DFT results

| crystal | symmetry | system | theory | remark | result | lab value |
|---|---|---|---|---|---|---|
| MgCdZn₂O₄ | P3m1, no. 156 | - | LDA | - | calculated lowest direct band-gap energy E_dir 0.424 eV | - |
| ordered Sn₀.₂Ge₀.₄Si₀.₄ | R3m, no. 160 | - | GGA-PBE | - | E_form 0.1 eV atom⁻¹ | - |
| Ba₂SrSn₃O₉ | P4/mmm, no. 123 | - | r²SCAN | doubtful: it includes the strain energy of another functional's geometry | E_form -2.5 eV atom⁻¹ | - |
| Al₃Ta₃N₈ | Pm, no. 6 | -0.75% biaxial strain in the (001) plane | GGA-PBEsol | - | a 7.834 Å; unit-cell parameter b 3.279 Å; unit-cell edge length c 8.037 Å; mass density 6.627 g/cm^3; avg. NN distance r_NN 1.897 Å; shortest center-to-vertex distance in the N coordination polyhedron 1.843 Å | - |
| Sn₂CGe | P4̄m2, no. 115 | at 6 GPa | LDA | without LO-TO splitting | highest-frequency Γ mode without LO–TO splitting 527 cm-1 | - |
| Ru₃IrO₈ | C2/m, no. 12 | -1.5% biaxial strain in the (001) plane | BLYP | - | volume 11 Å³/atom | - |
| cubic perovskite PbSnO₃ | - | -1% uniaxial strain along [001] | GGA-PBEsol | - | CBM effective mass 0.25 mₑ | - |
| TiCl₂ | - | 2D sheet | GGA-PBE | - | electron work function 4.2 eV | - |
| CuGaS₂ | P3m1, no. 156 | +1% biaxial strain in the (10-10) plane | PET-OMAD-S (machine-learned potential) | - | volume 19 Å³/atom | unstrained CuGaS2 (I-42d): volume 18.72 Å³/atom (diffraction) |
| rock-salt RbBr | Fm3̄m, no. 225 | - | r²SCAN | - | CBM effective mass 0.37 mₑ | - |
| Ca₂TiRuO₆ | P4/mmm, no. 123 | on the lattice of Sr2TiRuO6 | r²SCAN | doubtful | maximum local spin moment 1.123 μ_B | - |
| L10 NiFe | - | -0.5% biaxial strain in the (001) plane | GGA-PBEsol | - | net spin moment 1.6 μ_B/atom | unstrained Fe0.5Ni0.5 (alloy, Fm-3m): saturation moment per atom 1.69 μB (experimental value quoted from Swartzendruber et al.) |
| VZrC₂ | P4/mmm, no. 123 | - | MACE-MPA-0 (machine-learned potential) | without LO-TO splitting | highest-frequency Γ mode without LO–TO splitting 655 cm-1 | - |
| CuPt-ordered In₀.₅Ga₀.₅P | R3m, no. 160 | +1% uniaxial strain along [0001] | GLLB-SC | - | CBM effective mass 0.11 mₑ | In0.5Ga0.5P (partially ordered, R3m): electron mass 0.08 m_e (film, from linear shift of interface free-electron to acceptor line in GaAs/In0.5Ga0.5P heterostructure, magneto-photoluminescence) |
| Li2PbMgP2O8 | P-3 | +1.6% uniaxial strain along [11-20] | GGA-PBE | doubtful | directionally averaged hole effective mass (harmonic mean) 4.175 mₑ | - |
| ordered Ta₀.₅Nb₀.₅B | R3̄m, no. 166 | - | GGA-PBE | - | near-Fermi-level density of states (DOS, window half-width ≈ 0.2 eV) 0.200 states/eV per atom; average electron speed at the Fermi level 5.901 10⁵ m/s | - |
| CaMn₄O₈ | R3̄m, no. 166 | +0.5% biaxial strain in the (0001) plane | GGA-PBEsol | - | volume 12 Å³/atom | - |
| ordered Sc₀.₈In₀.₂N | R3̄m, no. 166 | -1% biaxial strain in the (0001) plane | LDA | - | volume 11 Å³/atom | - |
| CsVMo₂O₈ | P3̄m1, no. 164 | at 4 GPa | HSE03 | - | calculated bandgap 0.0 eV | - |
| MnFeNi | I4mm, no. 107 | -1.5% biaxial strain in the (001) plane | MEAM (force field) | - | total energy per atom referenced to zero strain 3.088 meV atom⁻¹; average in-plane stress (tensile positive) -2.888 GPa | - |
| ZrV₂H₄ | I4₁/a, no. 88 | +1.2% biaxial strain in the (110) plane | GGA-PBE | - | unit-cell edge length c 7.984 Å; mass density 5.508 g/cm^3; avg. NN distance r_NN 1.844 Å; shortest center-to-vertex distance in the H coordination polyhedron 1.805 Å; first-shell H bond distance (max.) 2.146 Å; out-of-plane strain ε_⊥ for the (110) orientation -1.069 % | - |
| CoPtCuNi | P4mm, no. 99 | - | GGA-PBE | - | calculated bandgap 0.0 eV | - |
| quartz (SiO₂) | P3₂21, no. 154 | -3% biaxial strain in the (0001) plane | revPBE | without LO-TO splitting | highest-frequency Γ mode without LO–TO splitting 1096 cm-1 | unstrained SiO2 (P3221): highest zone-centre phonon 1157 cm⁻¹ (1.5 K, infrared reflectivity fit) |
| Nb₃MoS₅Se₃ | Cm, no. 8 | - | GGA-PBE | doubtful: it includes the strain energy of another functional's geometry | E_form -1.0 eV atom⁻¹ | - |